MoIr (space group P-6m2); PBEsol+SOC; calculated energy band gap: 0.00 eV [expt.: MoIr (Pmma): band gap 0 eV (a metal, no gap)]
FeCo2Te4 (space group C2/m, No. 12), at 5 gigapascals; DFT-PBEsol; calculated energy band gap: 0.00 eV
WMoSSe3 (space group P3m1, No. 156), +1.6% uniaxial deformation along [11-20]; PBE0@PBE; calculated energy band gap: 1.55 eV
HfGeTiO6 (space group Imm2, No. 44); r2SCAN+rVV10; calculated energy band gap: 0.88 eV
In2NP (space group P3m1, No. 156), -0.8% uniaxial deformation along [1-100]; DFT-PBEsol; calculated energy band gap: 0.00 eV
YScTa2O8 (space group P2, No. 3); GW (G₀W₀@PBEsol); calculated energy band gap: 6.04 eV
WSn4S10 (space group P-3m1, No. 164); hybrid DFT (HSE06); calculated energy band gap: 0.00 eV
2H-chromium diselenide; DFT (LDA); calculated energy band gap: 0.54 eV [expt.: CrSe2 (1H (trigonal prismatic) monolayer, P63/mmc): band gap 0.75 eV (monolayer, film, nanostructure, scanning tunneling spectroscopy)]
MgZnAl4O8 (space group F-43m); HSE06@PBE; calculated energy band gap: 6.37 eV
ScNbO4 (scandium niobate) (space group P-4m2, No. 115); SCAN; calculated energy band gap: 2.25 eV [expt.: ScNbO4 (monoclinic wolframite-type, P2/c): band gap 4.8 eV (powder, UV-vis diffuse reflectance)]
Al4AsSb3 (space group Cmmm), at 2 GPa; DFT-PBEsol; calculated energy band gap: 0.00 eV
wurtzite AlSb (space group P63mc); RPBE+D3; calculated energy band gap: 1.06 eV [expt.: AlSb (F-43m): band gap 1.62 eV (300 K)]
TiTaC2 (space group R-3m, No. 166); LAK; calculated energy band gap: 0.00 eV
rutile TiO2 (space group P42/mnm), -1.5% biaxial strain in the (110) plane; DFT-PBEsol; calculated energy band gap: 1.87 eV [expt.: unstrained TiO2 (rutile, P42/mnm): band gap 3.1 eV (bulk)]
WMo2S6 (space group P3m1, No. 156), -2% uniaxial deformation along [11-20]; GFN1-xTB (tight binding) (remark: doubtful: it relaxed to a cell whose proportions differ from the given one's by over 8%); calculated energy band gap: 0.99 eV
Cs2SnBr6 (cesium hexabromostannate) (space group Fm-3m, No. 225); DFT (LDA); calculated energy band gap: 0.85 eV
Sn2Sb2O7 (space group P21/c, No. 14); HSE06@PBE; calculated energy band gap: 2.49 eV
NaLiY2S4 (space group P1, No. 1), chemically ordered, P1; DFT-PBEsol (remark: doubtful: it relaxed to a cell whose proportions differ from the given one's by over 8%); calculated energy band gap: 1.42 eV
lithium niobite (LiNbO2), ε_biax = -2% in the (11-20) plane; HSE06@PBE; calculated energy band gap: 2.22 eV
AlP (space group F-43m), on the lattice of AlAs; GW (G₀W₀@PBE); calculated energy band gap: 2.52 eV [expt.: unstrained AlP (F-43m): band gap 2.45 eV (300 K)]
InAlNSb (space group Cm, No. 8), +2% equibiaxial strain in (010), other strain components zero; DFT-PBEsol; calculated energy band gap: 0.00 eV
GeAsSe, free-standing 2D crystal, in-plane uniaxial ε = +2%, ⊥ shortest lattice translation; GLLB-SC; calculated energy band gap: 2.95 eV
GeSiO4 (space group P21212), at 8 GPa; B3LYP; calculated energy band gap: 5.50 eV
MgSiN2 (magnesium silicon nitride) (space group P3m1, No. 156); GW (G₀W₀@PBE); calculated energy band gap: 3.02 eV [expt.: MgSiN2 (wurtzite-type superstructure, orthorhombic, Pna21): band gap 5.6 eV (powder, X-ray absorption and emission spectroscopy)]